beta-CuSe, +2.25% uniaxial strain along [001] | r²SCAN | maximum first-shell bond length around copper 2.504 Å | strain averaged over the two transverse directions -0.260 %
VS2, 2D slab | r²SCAN | DOS within ~0.2 eV of E_F 0.775 states/eV per atom
TaVC2 (space group P4/mmm) | WC+SOC | DOS within ~0.2 eV of E_F 0.490 states/eV per atom | mean carrier speed at the Fermi energy 5.268 10⁵ m/s
Zr3NbN4 (space group P-6m2) | r²SCAN | cell volume per atom 11.7 Å³/atom
Eu12Co6Pb (space group Im-3) | PBE+U | cell volume per atom 30.6 Å³/atom
δ-WC | GGA-PBE | length of lattice vector a 2.924 Å | cell parameter along the c axis 2.851 Å | crystallographic density D_x 15.41 g cm⁻³ | mean nearest-neighbour (NN) spacing 2.209 Å; vs measured: a = 2.91, c = 2.84 Å (hexagonal), density = 15.67 g/cm³
anatase TiO2, +3% biaxial strain in the (001) plane | GGA-PBEsol | energy difference ΔE with respect to the unstrained lattice 18.03 meV/atom | mean biaxial stress (tension positive) 8.773 GPa
Hf2NbTiO8 (space group P-42m) | CHGNet 0.3.0 (machine-learned potential) | bulk elastic modulus 210 GPa
wurtzite ZnTe (space group P63mc) | GGA-PBEsol | cell volume per atom 27.9 Å³/atom; vs measured: volume = 27.59 Å³/atom (diffraction)
wurtzite SiC, -3% uniaxial strain along [1-100] | PBEsol+D3 | calculated direct gap E_g,dir 3.870 eV; vs measured: unstrained SiC (3C, F-43m): smallest direct gap = 6.0 eV (298 K)
alpha′-CoFe, at 6 GPa | rSCAN | cell volume per atom 11.0 Å³/atom; vs measured: CoFe (Pm-3m) at ambient pressure: volume = 11.66 Å³/atom (diffraction)
GaSe, 2D slab, on the lattice of GaS | rSCAN | ionization potential (IP) 6.05 eV
Cu3Al (space group Pmmm) | LAK | DOS within ~0.2 eV of E_F 0.271 states/eV per atom | mean carrier speed at the Fermi energy 10.54 10⁵ m/s
Tl3NiF6 (space group Fm-3m) | PBE+U | ΔH_f -2.09 eV/atom
ordered W0.5Mo0.5Te2, 2D slab | GGA-PBEsol | average in-plane Young's modulus Y_2D 92.35 N/m
alpha-Sn | PW91 | cell volume per atom 36.4 Å³/atom; vs measured: volume = 34.19 Å³/atom (diffraction)
GeSn3S7Te (space group R3m) | SevenNet-0 (machine-learned potential) | cell volume per atom 24.5 Å³/atom
Pb3Si (space group P-6m2) | DFT-LDA | DOS within ~0.2 eV of E_F 0.576 states/eV per atom
ordered Na0.75Li0.25S (space group P3m1) | DFT-LDA | cell volume per atom 19.2 Å³/atom
HfNbN2 (space group Cm) | PET-MAD-S 1.6 (machine-learned potential) | Hill-averaged shear modulus G_H 128.8 GPa | Young's modulus (Voigt–Reuss–Hill average) 325.8 GPa | Poisson's ratio ν_H in the Hill approximation 0.265 | aggregate compressional wave velocity V_P 6.043 km s⁻¹ | polycrystalline transverse sound velocity 3.417 km s⁻¹ | θ_D from the mean sound velocity 504.6 K
β-Si3N4 | PBEsol+D3 | calculated band-gap energy 4.11 eV; vs measured: Si3N4 (amorphous): band gap = 5.0 eV (298 K)
HfSiO (space group P4/nmm) | revPBE (remark: doubtful) | DOS within ~0.2 eV of E_F 0.158 states/eV per atom
MnSnTa2O8 (space group C2/m) | GGA-PBE | ΔH_f -2.23 eV/atom
In2Ga2AsBi3 (space group R3m) | MACE-MPA-0+D3(BJ) (machine-learned potential) | lowest ω_opt(Γ) (< 0 if imaginary) 24.23 cm-1
B2 CoAl, +1.5% uniaxial strain along [111] | SevenNet-0 (machine-learned potential) (remark: without LO-TO splitting) | maximum zone-center phonon frequency (no LO-TO splitting) 249 cm-1
ordered Cd0.6Hg0.4Te (space group R3m), at 0.5 GPa | GGA-PBE | cell volume per atom 36.0 Å³/atom
CoO2, 2D slab | DFT-LDA | DOS within ~0.2 eV of E_F 0.796 states/eV per atom
Y3Mn13B2 (space group C222) | GGA-PBE | cell volume per atom 13.7 Å³/atom
Cs3Bi (space group Fm-3m), at 2 GPa | HSE06@PBE | calculated band-gap energy 1.41 eV; vs measured: Cs3Bi (phase not stated) at ambient pressure: band gap = 0.55 eV
HfTiW2Mo2 (space group Imm2), +2% biaxial strain in the (001) plane, other dimensions held | SevenNet-l3i5 (machine-learned potential) | energy difference ΔE with respect to the unstrained lattice 19.48 meV/atom | mean biaxial stress (tension positive) 8.349 GPa
GeO2 (space group Fddd) | GGA-PBEsol | crystallographic density D_x 3.500 g cm⁻³ | length of lattice vector a 5.023 Å | cell parameter along the c axis 15.56 Å; vs measured: GeO2 (phase not stated): density = 4.25 g/cm³
TiPtPd2Si4 (space group Pm), +6.75% shear strain between [010] and [001] | PET-OMAD-S (machine-learned potential) | energy difference ΔE with respect to the unstrained lattice 15.95 meV/atom | shear stress 5.106 GPa